Crystal & Space group & lab value & Functional & Shear modulus [GPa] & Young's modulus [GPa] & Poisson ratio & Density [g/cm³] & Hydrostatic bulk modulus [GPa] & Universal anisotropy index \\
\hline
Sr2Pt3AgGa4 & P-4m2 & - & r2SCAN & 22.6 & 62.8 & 0.39 & 9.43 & 96.0 & 1.3 \\
RuCoLa$_4$ & P2$_1$/c & - & r2SCAN & 16.3 & 43.6 & 0.34 & 6.37 & 44.0 & 0.21 \\
La4Ni3O10 & I4/mmm & La4Ni3O10 (Fmmm): density 7.16 g/cm³ (powder, 298 K, from literature cell parameters, X-ray density); La4Ni3O10 (monoclinic trilayer Ruddlesden-Popper, P21/c): bulk modulus 188 GPa (powder, 300 K, high-pressure synchrotron XRD) & r2SCAN+U & 92.3 & 236 & 0.28 & 7.17 & 178 & 0.08 \\
Bi2O2S & P-3m1 & - & r2SCAN & 44.1 & 116 & 0.32 & 8.66 & 105 & 0.36 \\
Ga$_2$RhMg & P2$_1$/c & - & r2SCAN & 52.9 & 136 & 0.28 & 6.81 & 104 & 0.28 \\
MnH₂Se₂O₈ & P2₁/c & - & r2SCAN+U & 17.3 & 42.8 & 0.23 & 3.39 & 25.1 & 0.57 \\
La$_6$SiP$_2$S$_3$ & C2/m & - & r2SCAN+rVV10 & 45.1 & 113 & 0.26 & 5.23 & 77.4 & 1.1 \\
Sr$_2$BaF$_6$ & I4/mmm & - & r2SCAN & 31.4 & 81.7 & 0.30 & 4.54 & 69.1 & 0.02 \\